{"formula": "monoclinic LiYO2", "sg": "P21/c", "case": "+2.4% biaxial strain in the (001) plane, other dimensions held", "xc": "HSE06@PBE", "theoretical E_gap [eV]": 5.52}
{"formula": "AlTiGeN", "sg": "#187", "case": "6 GPa", "xc": "rev-vdW-DF2", "volume per atom [Å3/atom]": 14.8}
{"formula": "SnGeSiN4", "sg": "Pm", "case": "+4.5% biaxial strain in the (100) plane, other dimensions held", "xc": "DFT (PBE)", "theoretical minimum direct energy gap [eV]": 0.841}
{"formula": "Cs2CrCl4", "sg": "#139", "case": "under biaxial strain of -1% in the (001) plane", "xc": "DFT (PBEsol)", "unit-cell parameter a [Å]": 4.983, "c-axis length [Å]": 16.57, "D_calc [g/cm^3]": 3.710, "average nearest-neighbour interatomic distance [Å]": 2.731, "shortest Cr–neighbor distance in the first coordination shell [Å]": 2.420, "distance from Cr to its farthest first-shell neighbor [Å]": 2.492, "experiment": "unstrained Cs2CrCl4 (tetragonal, I4/mmm): a = 5.215, c = 16.46 Å"}
{"formula": "AuIn2Sn2", "sg": "#15", "case": "uniaxial [001] strain of +1.2%", "xc": "DFT (PBE)", "volume per atom [Å3/atom]": 26.1}
{"formula": "Cd3MgZn2O6", "sg": "#157", "case": "uniaxial [11-20] strain of -1%", "xc": "DFT (r2SCAN)", "theoretical minimum direct energy gap [eV]": 0.751}
{"formula": "Co2RuO4", "sg": "Imma", "case": "-1% uniaxial strain along [010]", "xc": "DFT (PBE)", "distance from Co to its farthest first-shell neighbor [Å]": 1.955, "average transverse strain [%]": 0.319}
{"formula": "Ag2BiPO6", "sg": "#146", "case": "uniaxial [0001] strain of +1.2%", "xc": "DFT (LDA)", "remark": "doubtful", "density of electronic states g(E) within roughly 0.2 eV on either side of the Fermi level [states/eV per atom]": 0.186}
{"formula": "HfZr2MoN4", "sg": "#25", "xc": "DFT (r2SCAN)", "density of electronic states g(E) within roughly 0.2 eV on either side of the Fermi level [states/eV per atom]": 0.339}
{"formula": "Hf2TiO6", "sg": "#164", "xc": "DFT (PBE)", "hole effective mass (harmonic mean over directions) [mₑ]": 0.702}
{"formula": "Mg3S2Se", "sg": "#156", "xc": "MACE-MPA-0 (machine-learned potential)", "formation energy [eV/atom]": -1.35}
{"formula": "LuTaO4", "sg": "#14", "xc": "SevenNet-0 (machine-learned potential)", "bulk modulus B0 [GPa]": 77}
{"formula": "rutile SnO2", "sg": "#136", "case": "uniaxial [001] strain of +0.75%", "xc": "revPBE", "E(ε) − E(0) [meV/atom]": 0.566, "stress along the uniaxial loading direction (positive for tension) [GPa]": 1.824}
{"formula": "hcp Ni", "xc": "DFT (LDA)", "net spin moment [μ_B/atom]": 0.63, "experiment": "Ni (fcc, Fm-3m): saturation moment per atom 0.6 μB"}
{"formula": "SnSi5C3Ge3", "sg": "#156", "case": "uniaxial [0001] strain of -0.5%", "xc": "GFN1-xTB (tight binding)", "volume per atom [Å3/atom]": 17.1}
{"formula": "ZrWS2", "sg": "#25", "xc": "PET-MAD-S 1.6 (machine-learned potential)", "formation energy [eV/atom]": -0.87}
{"formula": "HfZrN2", "sg": "P-3m1", "xc": "MACE-MPA-0 (machine-learned potential)", "GH [GPa]": 127.1, "aggregate Young's modulus Y (VRH) [GPa]": 324.8, "C11 [GPa]": 462.5, "C12 [GPa]": 138.1, "C13 [GPa]": 140.4, "C33 [GPa]": 427.0}
{"formula": "LiAg", "sg": "#221", "case": "lattice fixed to that of LiIn", "xc": "DFT (PBEsol)", "remark": "doubtful", "average band velocity magnitude at EF [10⁵ m/s]": 9.007}
{"formula": "MoSSe", "sg": "#186", "xc": "PET-OMAD-S+D3(BJ) (machine-learned potential)", "volume per atom [Å3/atom]": 17.4}
{"formula": "Nb2Cr2CN", "sg": "P4mm", "case": "-2.25% biaxial strain in the (001) plane, other dimensions held", "xc": "SCAN", "density of electronic states g(E) within roughly 0.2 eV on either side of the Fermi level [states/eV per atom]": 0.344}
{"formula": "CdHgSSe", "sg": "#25", "case": "under biaxial strain of +1.2% in the (001) plane", "xc": "MS2", "volume per atom [Å3/atom]": 27.5}
{"formula": "CaTiNP", "sg": "R3m", "case": "on the lattice of CaHfNP", "xc": "DFT (PBE)", "density of electronic states g(E) within roughly 0.2 eV on either side of the Fermi level [states/eV per atom]": 0.217, "average band velocity magnitude at EF [10⁵ m/s]": 4.313}
{"formula": "PtSi", "sg": "#194", "xc": "revTPSS", "volume per atom [Å3/atom]": 15.6, "experiment": "PtSi (Pnma): volume 14.79 Å³/atom (diffraction)"}
{"formula": "PtPdSi2", "sg": "#26", "xc": "DFT (PBE)", "volume per atom [Å3/atom]": 15.2}